Task: estimate the PBE+D3(BJ) result for ordered Hf$_{0.2}$Ti$_{0.8}$Se$_{2}$ (space group P$\bar{3}$m1, #164) (-1.6% biaxial strain in the (0001) plane) (remark: doubtful: the average over energy may be far from the value at the Fermi level itself, and can even change the other way).
Answer: electronic density of states near the Fermi level (within about 0.4 eV) 0.304 states/eV per atom

Q: What does RPBE+SOC give for Ga3N2P (space group P63mc) (at 1.5 GPa)?
A: The electronic density of states near the Fermi level (within about 0.4 eV) is 0.058 states/eV per atom.

Task: estimate the PBE result for HgSTe4 (space group Pmmn) (at 6 GPa) (remark: doubtful).
Answer: electronic density of states near the Fermi level (within about 0.4 eV) 0.442 states/eV per atom

Task: estimate the PBE result for Mo$_{2}$VN$_{3}$ (space group P$\bar{6}$m2, #187) (on the lattice of TiMo2N3).
Answer: electronic density of states near the Fermi level (within about 0.4 eV) 0.515 states/eV per atom

Task: estimate the PBEsol result for VHf$_{2}$TiO$_{8}$ (space group P2, #3) (on the lattice of TiHf2NbO8) (remark: doubtful: the average over energy may be far from the value at the Fermi level itself, and can even change the other way).
Answer: electronic density of states near the Fermi level (within about 0.4 eV) 0.280 states/eV per atom and degree of spin polarisation around E$_{F}$ 97.91 %

Q: What does r2SCAN give for Ir$_{2}$Co$_{3}$Si$_{10}$ (space group C2/m, #12)?
A: The electronic density of states near the Fermi level (within about 0.4 eV) is 0.307 states/eV per atom.

Task: estimate the r2SCAN result for Al$_{2}$Ag$_{9}$Ni (space group P$\bar{3}$m1, #164) (at 2.5 GPa).
Answer: electronic density of states near the Fermi level (within about 0.4 eV) 0.373 states/eV per atom

Task: estimate the r2SCAN result for Si$_{11}$C (space group Cm, #8) (+3% shear strain between [010] and [001]).
Answer: electronic density of states near the Fermi level (within about 0.4 eV) 0.058 states/eV per atom, strain energy E$_{s}$ 3.376 meV atom⁻¹ and τ$_{shear}$ 1.975 GPa

Task: estimate the LDA result for CrP (space group I4/mmm, #139).
Answer: electronic density of states near the Fermi level (within about 0.4 eV) 0.837 states/eV per atom and highest spin magnetic moment among all atomic sites 1.737 μB

When FeO (Fm-3m) is measured, the ordered moment is 4.03 μB (for Fe, for the composition Fe₀.₉₉O, at 8 K, by neutron diffraction, on a powder).
Task: estimate the revPBE result for FeO (space group I$\bar{4}$m2, #119) (at 4.5 GPa).
Answer: electronic density of states near the Fermi level (within about 0.4 eV) 1.069 states/eV per atom and highest spin magnetic moment among all atomic sites 2.745 μB

Task: estimate the TPSS result for TiWTa$_{2}$O$_{8}$ (space group Pm, #6).
Answer: electronic density of states near the Fermi level (within about 0.4 eV) 0.472 states/eV per atom

Q: What does PBEsol give for TiNbTaN$_{3}$ (space group P$\bar{6}$m2, #187) (+2% uniaxial strain along [11-20])?
A: The electronic density of states near the Fermi level (within about 0.4 eV) is 0.369 states/eV per atom.

Q: What does PBEsol give for ordered Hf$_{0.5}$Zr$_{0.5}$VSiGe (space group Pmm2, #25) (-2.25% uniaxial strain along [001])?
A: The electronic density of states near the Fermi level (within about 0.4 eV) is 0.785 states/eV per atom and the longitudinal stress in uniaxial tension (+) or compression (−) is -0.898 GPa.

Task: estimate the TPSS result for ordered NiGe$_{0.25}$Si$_{0.75}$ (space group P2$_{1}$/m, #11) (on the lattice of Pt4GeSi3).
Answer: electronic density of states near the Fermi level (within about 0.4 eV) 0.400 states/eV per atom

Q: What does r2SCAN give for ZrOs2 (space group P63/mmc)?
A: The electronic density of states near the Fermi level (within about 0.4 eV) is 0.851 states/eV per atom.

Task: estimate the PBE+D3(BJ) result for Zr2SSe2Te (space group P3m1) (on the lattice of Mo2SSe2Te) (remark: doubtful).
Answer: electronic density of states near the Fermi level (within about 0.4 eV) 0.664 states/eV per atom

Q: What does PBE give for MoZrN$_{2}$ (space group C2/m, #12) (remark: doubtful: the average over energy may be far from the value at the Fermi level itself, and can even change the other way)?
A: The electronic density of states near the Fermi level (within about 0.4 eV) is 0.396 states/eV per atom.

Experimentally, unstrained Mn2Sb (Cu2Sb type, P4/nmm) has an ordered moment of 3.87 μB (for Mn, site M(II)).
Task: estimate the PBE result for tetragonal Mn2Sb (space group P4/nmm) (+3% uniaxial strain along [001]).
Answer: electronic density of states near the Fermi level (within about 0.4 eV) 0.831 states/eV per atom, highest spin magnetic moment among all atomic sites 3.215 μB and longitudinal stress in uniaxial tension (+) or compression (−) 2.979 GPa

As measured, unstrained Cr2FeSe4 (monoclinic, C2/m) has an ordered moment of 3.4 μB (for Fe, neutron diffraction).
Task: estimate the PBEsol result for Cr$_{2}$FeSe$_{4}$ (space group Fd$\bar{3}$m, #227) (on the lattice of FeCr2S4).
Answer: electronic density of states near the Fermi level (within about 0.4 eV) 0.646 states/eV per atom, degree of spin polarisation around E$_{F}$ 53.40 % and highest spin magnetic moment among all atomic sites 2.193 μB

Q: What does PBEsol give for TlTe (space group I4/mcm, #140) (+2% biaxial strain in the (100) plane) (remark: doubtful)?
A: The electronic density of states near the Fermi level (within about 0.4 eV) is 0.301 states/eV per atom.

Task: estimate the PBE result for PtIr7Ge7Si (space group Cm) (on the lattice of PtNi7Ge7Si).
Answer: electronic density of states near the Fermi level (within about 0.4 eV) 0.367 states/eV per atom

Task: estimate the LDA result for SnTi$_{2}$TaSe$_{8}$ (space group P2/m, #10) (at 4 GPa) (remark: doubtful).
Answer: electronic density of states near the Fermi level (within about 0.4 eV) 0.373 states/eV per atom

Q: What does AM05 give for TiNbN2 (space group P2/m)?
A: The electronic density of states near the Fermi level (within about 0.4 eV) is 0.438 states/eV per atom.

Q: What does PBE give for ordered Ni$_{2}$Ge$_{0.5}$Si$_{0.5}$ (space group Pmmn, #59) (+1.6% uniaxial strain along [010], other dimensions held)?
A: The electronic density of states near the Fermi level (within about 0.4 eV) is 0.552 states/eV per atom, the strain energy E$_{s}$ is 2.599 meV atom⁻¹ and the longitudinal stress in uniaxial tension (+) or compression (−) is 4.335 GPa.